First-principles data

Crystal & Space group & Case & Theory & Remark & Result & measured \\
\hline
monoclinic ZnV2O6 & C2 & [010], [001] shear strain component = +5.4% & DFT-PBEsol & - & mean nearest-neighbour (NN) spacing 1.733 Å; shortest Zn–neighbor distance in the first coordination shell 1.907 Å & - \\
tetragonal AuGaSe2 & P4_2/m & - & DFT-r2SCAN & - & calculated bandgap energy 2.46 eV & - \\
orthorhombic YCoAl2 & Cmcm & - & DFT (LDA) & doubtful: it includes the strain energy of another functional's geometry & formation energy per atom -0.58 eV/atom & - \\
monoclinic Cu4SnSiS6 & Cm & - & GW (G₀W₀@r²SCAN) & - & calculated bandgap energy 0.81 eV & Cu2Sn0.5Si0.5S3 (alloy, Cc): band gap 1.4 eV \\
tetragonal BaMoO4 & - & - & DFT-PBEsol & - & lowest optical phonon frequency at Γ (imaginary shown as negative) 74.82 cm-1; ⟨ε∞⟩ 3.667; zero-frequency electronic refractive index (directional average) 1.915; refractive index difference ne − no -0.005 & - \\
rhombohedral InAl3P2As2 & R3m & - & DFT-r2SCAN & - & static dielectric constant κ 10.6 & - \\
orthorhombic CrB4 & Immm & uniaxially strained by +1.6% along [100], zero transverse strain & DFT-PBEsol & without LO-TO splitting & ω_max(Γ) 948 cm-1 & - \\
tetragonal FeCoNi2 & P4/mmm & - & MEAM (force field) & - & lowest optical phonon frequency at Γ (imaginary shown as negative) 205.0 cm-1 & - \\
tetragonal Ti2RuZn & P4/mmm & +2% [001] uniaxial strain & PET-OMAD-S (machine-learned potential) & - & lowest optical phonon frequency at Γ (imaginary shown as negative) 134.2 cm-1 & - \\
monoclinic In2GaAlP4 & Cm & - & DFT-r2SCAN & - & formation energy per atom -0.47 eV/atom & - \\
cubic Zr6AuSn & Pm-3 & - & DFT-PBEsol & - & atomic volume 20.8 A^3/atom & - \\
trigonal Ca2MgH6 & P-3m1 & - & DFT-r2SCAN & - & calculated bandgap energy 2.51 eV & - \\
tetragonal MgGa2SiP4 & I-42m & - & DFT-PBEsol & - & lowest optical phonon frequency at Γ (imaginary shown as negative) 104.8 cm-1; ⟨ε∞⟩ 9.993; average lattice thermal conductivity at room temperature 25.17 W/mK; lattice contribution to the thermal conductivity normal to the c axis at room temperature 25.96 W/mK; c-axis phonon thermal conductivity κph at room temperature 23.58 W/mK; orientation-averaged phonon thermal conductivity at room temperature for isotopically pure material 25.68 W/mK & - \\
rhombohedral In2Al5As4P3 & R3m & - & DFT-PBEsol & - & calculated Eg^dir 1.098 eV & - \\
rhombohedral CaGa2Sb2O7 & R32 & - & DFT-r2SCAN & without LO-TO splitting & ω_max(Γ) 874 cm-1 & - \\
Sn2ZrS2Se4 & P-3m1 & - & rVV10 & - & lowest optical phonon frequency at Γ (imaginary shown as negative) 19.66 cm-1 & - \\
tetragonal Ta5Pd2 & I4/mmm & +2.4% (001) biaxial strain, out-of-plane dimension fixed & MACE-MPA-0 (machine-learned potential) & - & E_strained − E_unstrained 25.63 meV/atom; ⟨σ∥⟩ (tension positive) 9.175 GPa & - \\
trigonal Ga5AlN4P2 & P3m1 & - & DFT-PBEsol & without LO-TO splitting & ω_max(Γ) 634 cm-1 & - \\
hexagonal ZnMoN2 & P6_3/mmc & - & DFT (LDA) & - & formation energy per atom -0.65 eV/atom & - \\
tetragonal KNaHgTe2 & I-4m2 & - & DFT (LDA) & without LO-TO splitting & ω_max(Γ) 207 cm-1 & - \\
hexagonal LiCaAs & P-6m2 & - & PET-MAD-S 1.6 (machine-learned potential) & - & atomic volume 21.4 A^3/atom & - \\
SiH3Cl & Cmc21 & at 4 GPa & r²SCAN+D3(BJ) & - & calculated Eg^dir 5.669 eV & - \\
SnGeSi4 & P3m1 & +0.8% uniaxial strain along [0001] & DFT-PBEsol & - & atomic volume 22.7 A^3/atom & - \\
rhombohedral PtTe & R-3m & -2.4% [1-100] uniaxial strain & r²SCAN+D3(BJ) & - & lowest optical phonon frequency at Γ (imaginary shown as negative) 88.95 cm-1 & - \\
GdInO3 & R-3c & - & DFT-r2SCAN & - & formation energy per atom -2.67 eV/atom & - \\
monoclinic Y2InCu3O6 & C2/m & - & DFT-PBEsol & - & effective mass of electrons 0.76 mₑ & - \\
LuMoO4Br & P-1 & +1.6% uniaxial strain along [001] & DFT-HSE06 & - & lowest optical phonon frequency at Γ (imaginary shown as negative) 53.07 cm-1 & - \\
tetragonal Sc3Ni2Zn & P4/mmm & -2.4% isotropic strain within the (100) plane & BLYP & - & D(E) averaged from about 0.2 eV below to about 0.2 eV above EF 0.683 states/eV per atom; E_strained − E_unstrained 8.758 meV/atom; ⟨σ∥⟩ (tension positive) -3.190 GPa & - \\
trigonal In5AlSb4As2 & P3m1 & - & r²SCAN+D3(BJ) & - & atomic volume 31.5 A^3/atom & - \\
rhombohedral Pb3SnO6 & R-3 & under 3 GPa pressure & DFT (LDA) & without LO-TO splitting & ω_max(Γ) 675 cm-1 & - \\
rock-salt ZnO & Fm-3m & - & r²SCAN50 & - & atomic volume 9.4 A^3/atom & ZnO (P63mc): volume 11.90 Å³/atom (293 K, diffraction) \\
ZnTl2SnAs4 & I-42m & - & vdW-DF3-opt1 & - & formation energy per atom 0.00 eV/atom & - \\